First-principles data

TaNbC2 (space group P3m1), neutral tantalum antisite on the niobium site (TaNb), 36-atom cell, μi = μi(pure element) by DFT (PBE) (remark: doubtful: it includes the strain energy of another functional's geometry) -> energy of formation -0.09 eV
zinc blende TaC(110), thickness t = 13.6 Å by r²SCAN+rVV10 -> density of states within about 0.2 eV of the Fermi energy 0.316 states/eV per atom
Ru (space group Fm-3m), (111) surface, 6.5 Å film by DFT (PBEsol) -> mean nearest-neighbour distance 2.604 Å, separation of the film's two opposite outermost atomic planes 4.202 Å, shortest interatomic distance d_min 2.604 Å
Sr2SnBiP2 (space group P4mm) by DFT (PBE) -> B0 41 GPa
InBi (space group F-43m), (110) surface, 4.8 Å film by PW91 -> EA 3.45 eV
Cd6Se5Te (space group P3m1), In substituting for Cd (site 3 of 6), 1 in 18 by DFT (PBE) (remark: doubtful: the moment doesn't fit the electron count, so bands are partly filled on this k-mesh) -> cell spin magnetic moment 0.556 Bohr magnetons, largest on-site spin moment 0.091 Bohr magnetons
Al6PAs5 (space group P3m1), neutral aluminum-site vacancy (VAl) (site 1 of 6), 36-atom cell, μi = μi(pure element) by DFT (LDA) -> energy of formation 4.01 eV
ZrGe2Si3O12 (space group P1) by DFT (PBEsol) -> average electron effective mass 0.61 mₑ
HgZnS2 (space group P3m1) by PET-OMat-S+D3(BJ) (machine-learned potential) -> formation energy from the elements -0.50 eV per atom
Pd2InAs(100) (space group Pmn2_1), thickness t = 5.3 Å by DFT (LDA) -> mean nearest-neighbour distance 2.491 Å, separation of the film's two opposite outermost atomic planes 3.474 Å, shortest interatomic distance d_min 2.425 Å
delta-HfN(001), thickness t = 4.5 Å by DFT (PBEsol) -> work function φ 2.88 eV; vs lab value: HfN (Fm-3m): work function = 3.7 eV
BaPbTi2O6 (space group P4mm) by DFT (r2SCAN) (remark: doubtful: it includes the strain energy of another functional's geometry) -> PbTiO3–BaTiO3 mixing energy (P4mm endmembers as reference) 10.35 meV per atom
corundum-type In2O3(0001) (space group R-3c), thickness t = 9.7 Å by DFT (r2SCAN) -> EA 4.62 eV; vs lab value: In2O3 (Ia-3): electron affinity = 4.5 eV
AgCrSe2 (space group R3m) by DFT (PBEsol) -> calculated energy band gap 0.25 eV; vs lab value: band gap = 0.5 eV (ordered layered phase, single crystal, optical conductivity from reflectivity)
clinopyroxene MgGeO3(001) (space group C2/c), thickness t = 10.3 Å by DFT (PBE) -> valence band maximum below the vacuum level 6.63 eV
TaSi3C4 (space group P3m1), neutral carbon-site vacancy (VC) (site 1 of 4), 32-atom cell, μi = μi(pure element) by AM05 (remark: doubtful: it includes the strain energy of another functional's geometry) -> energy of formation 0.53 eV
GeSi5N8 (space group I-4), Ga substituting for Si (site 2 of 2), 1 in 10 by RPBE (remark: doubtful: it includes the strain energy of another functional's geometry) -> substitution energy E_sub 2.92 eV
CdZnSSe (space group R3m), (11-20) surface, 8.2 Å film by DFT (PBE) -> EA 4.15 eV
KLi3PbO4 (space group P-1) by DFT (LDA) (remark: doubtful: it includes the strain energy of another functional's geometry) -> formation energy from the elements -1.91 eV per atom
SnSbPS6 (space group R3) by r²SCAN+D3(BJ)-ATM -> calculated widest gap in the density of states around EF 0.990 eV, calculated gap between the highest occupied and lowest unoccupied levels 0.990 eV
Ag2CO3(001) (space group P2_1/m), thickness t = 14.8 Å by DFT (PBE) -> calculated smallest direct gap 0.870 eV
Mo2S3Se (space group P2/m), 2D form, 2-layer slab by DFT (LDA) -> directionally averaged hole effective mass (harmonic mean) 1.110 mₑ
NbVO4(110) (space group I4_1md), thickness t = 7.0 Å by DFT (PBEsol) -> density of states within about 0.2 eV of the Fermi energy 0.499 states/eV per atom, spin polarisation near the Fermi level 85.49 %, largest on-site spin moment 1.000 Bohr magnetons
Co (space group Fm-3m) by WC -> net magnetic moment μ 1.63 μB per atom; vs lab value: saturation moment per atom = 1.7 μB (close-packed cubic)